Computed values

## Sr2ZrSnO6 (space group P4/m)
MACE-MPA-0 (machine-learned potential) results
elastic constant C$_{44}$: 82.09 GPa
Poisson's ratio (Voigt–Reuss–Hill average): 0.251
longitudinal sound velocity v$_{l}$ (polycrystalline): 6.654 km s⁻¹
polycrystalline shear wave velocity: 3.835 km s⁻¹
Debye temperature (elastic): 525.0 K

## Na$_{2}$NbO$_{6}$Ta (space group R3)
GGA-PBE results
lattice parameter a: 5.548 Å
c: 13.82 Å
mass density: 5.623 g/cm³
average nearest-neighbour interatomic distance: 2.025 Å
first-shell Na bond distance (max.): 2.603 Å

## BrGe$_{2}$N, sheet
HSE06@PBE results
calculated electronic band gap: 1.22 eV

## HgNSbZr (space group P3m1)
GGA-PBE results
E$_{form}$: 0.16 eV atom⁻¹

## Ga$_{2}$P$_{3}$Tl (space group I$\bar{4}$m2)
LDA results
volume: 21.9 Å³ per atom

## rock-salt CsCl (space group Fm-3m)
GGA-PBEsol results
volume: 41.1 Å³ per atom
experiment: volume = 43.24 Å³/atom (diffraction)

## CdSb$_{4}$Sn$_{2}$Zn (space group C2)
MACE-MPA-0 (machine-learned potential) results
volume: 34.1 Å³ per atom

## O$_{8}$Si$_{3}$Zr (space group P2/m)
TPSS results
calculated direct band gap: 1.409 eV

## GeNiPt$_{7}$Si$_{7}$ (space group Pm), uniaxial strain ∥ [010]: -1.2%
GGA-PBE results
D(E) averaged from about 0.4 eV below to about 0.4 eV above E$_{F}$: 0.283 states/eV per atom
energy relative to the unstrained structure: 1.005 meV/atom
uniaxial normal stress (compression negative): -1.609 GPa

## CuGaCl4 (space group Cmmm), at 8 GPa
HSE06 results
calculated direct band gap: 1.981 eV

## Al$_{2}$Mg$_{3}$N$_{4}$ (space group C2/c), uniaxial strain ∥ [100]: +1.2%
revTPSS results
remark: doubtful
hole conductivity effective mass (directional harmonic mean): 0.747 m_0

## Hf4AlN3 (space group P63/mmc)
MACE-MPA-0 (machine-learned potential) results
Voigt–Reuss–Hill shear modulus: 112.1 GPa
modulus of elasticity (Hill average): 282.4 GPa
elastic constant C$_{11}$: 342.1 GPa
elastic constant C$_{12}$: 118.6 GPa
elastic constant C$_{13}$: 138.0 GPa
elastic constant C$_{33}$: 294.0 GPa

## SnReS3Se (space group P3m1)
PBE+D3(BJ) results
volume: 20.2 Å³ per atom

## NbSSe (space group P-6m2), +1% uniaxial strain along [1-100]
PBE+D3(BJ) results
volume: 20.0 Å³ per atom

## AsCuF$_{4}$ (space group Cmmm), at 8 gigapascals
GGA-PBEsol results
net spin moment: 0.02 μ_B/atom

## InN$_{4}$Sc$_{2}$Y (space group I$\bar{4}$m2)
GGA-PBE results
electron band mass: 0.29 m_0

## GeHfSiZr (space group Pm)
GGA-PBEsol results
E$_{form}$: -0.88 eV atom⁻¹

## Ba$_{2}$GaO$_{6}$V (space group Pmm2)
WC results
remark: doubtful: it includes the strain energy of another functional's geometry
E$_{form}$: -2.71 eV atom⁻¹

## NbZrO4 (space group P-4m2)
TPSS results
D(E) averaged from about 0.2 eV below to about 0.2 eV above E$_{F}$: 0.650 states/eV per atom

## O$_{3}$SnZn (space group R32)
rigid-ion Morse (force field) results
Voigt–Reuss–Hill shear modulus: 75.57 GPa
modulus of elasticity (Hill average): 195.8 GPa
elastic constant C$_{11}$: 268.6 GPa
elastic constant C$_{12}$: 112.8 GPa
elastic constant C$_{13}$: 97.58 GPa
elastic constant C$_{33}$: 285.8 GPa

## GeO$_{8}$SiSn$_{2}$ (space group Cmmm), ε = +1.5% along [010], all other strain components zero
rigid-ion Morse (force field) results
energy relative to the unstrained structure: 3.511 meV/atom
uniaxial normal stress (compression negative): 7.076 GPa

## Cu$_{2}$Mg$_{2}$S$_{3}$Se (space group P3m1)
GGA-PBE results
volume: 21.7 Å³ per atom

## C$_{5}$Hf$_{2}$NbTi$_{2}$ (space group R3m)
GGA-PBE results
lattice parameter a: 3.183 Å
c: 38.82 Å
mass density: 8.860 g/cm³
average nearest-neighbour interatomic distance: 2.229 Å
smallest first-neighbour distance of carbon: 2.203 Å
first-shell C bond distance (max.): 2.305 Å

## rutile (O$_{2}$Ti)
vdW-DF-cx results
E$_{form}$: -3.32 eV atom⁻¹
experiment: formation enthalpy = -3.26 eV/atom (rutile, 298.15 K)